At the LDA level, orthorhombic NiSc2Sb in Amm2, #38 shows a formation energy of -0.71 eV per atom.

According to PBEsol, rhombohedral PbGa2BaO6 in R-3, #148 (remark: doubtful) has a m_h* (harmonic average over directions) of 2.000 m0.

At the PBEsol level, rhombohedral Al3GaIn3Sb7 in R3m, #160 shows a volume of 31.4 Å3/atom.

At the SevenNet-0 (machine-learned potential) level, orthorhombic Ta2TiC2 in Immm, #71 shows a volume of 12.7 Å3/atom.

According to r2SCAN, tetragonal YSbO4 in I4_1/amd, #141 has a m_h* (harmonic average over directions) of 1.812 m0.

According to r2SCAN, monoclinic Mg2Sb2S4BrCl in Cm, #8 has a computed lowest direct band-gap energy E_dir of 2.268 eV.

According to HSE06, orthorhombic Co2Fe2MnSc in Imm2, #44 (remark: doubtful: it relaxed to a cell whose proportions differ from the given one's by over 8%) has a formation energy of -0.24 eV per atom.

According to MACE-MPA-0 (machine-learned potential), rhombohedral AlGa3As2Sb2 in R3m, #160 (remark: without LO-TO splitting) has an ω_max(Γ) of 335 1/cm.

At the WC level, orthorhombic ZrHfB2 in Amm2, #38 shows a density of states within about 0.4 eV of the Fermi energy of 0.606 states/eV per atom.

At the MACE-MPA-0 (machine-learned potential) level, tetragonal MnPdLaGe2 in I-4m2, #119 shows a volume of 19.7 Å3/atom.

According to PBEsol, orthorhombic BeMg3SeTe3 in Pmm2, #25 has a static dielectric constant ε_0 of 8.3.

At the BEEF-vdW level, cubic MgNaSb in F-43m, #216 shows a m_h* (harmonic average over directions) of 0.225 m0, a polycrystalline shear modulus in the Voigt-Reuss-Hill approximation of 18.34 GPa, a Young's modulus (Voigt–Reuss–Hill average) of 46.03 GPa, an elastic stiffness c11 of 58.59 GPa and an elastic stiffness c12 of 17.61 GPa.

At the DD-RSH-CAM level, rhombohedral BiKSe2 in R3m, #160 (pressure: 1.5 GPa) shows a computed lowest direct band-gap energy E_dir of 2.149 eV. When BiKSe2 (alloy, Fm-3m) at ambient pressure is measured, the band gap is 0.84 eV (diffuse reflectance).

At the PBEsol level, rhombohedral ZnMg6O7 in R-3m, #166 shows a minimum optical phonon frequency ω_min at the Γ point (imaginary modes negative) of 92.34 1/cm, a direction-averaged optical dielectric constant of 3.395, an average κ_L at 300 K of 15.68 W m-1 K-1, a lattice thermal conductivity perpendicular to the c axis at 300 K of 18.82 W m-1 K-1, a lattice thermal conductivity in the c direction at 300 K of 9.378 W m-1 K-1 and an isotopically pure lattice thermal conductivity κ_pure at 300 K, averaged over x, y and z of 16.59 W m-1 K-1.

According to r2SCAN, orthorhombic Ru7Mo in Cmm2, #35 has an intrinsic resistivity at 300 K of 15.2 micro-ohm cm.

At the HSE12 level, cubic Sc3LaS4 in Pm-3m, #221 (biaxial ε_∥ = -1.5%, (001) plane) shows a computed E_gap of 0.00 eV.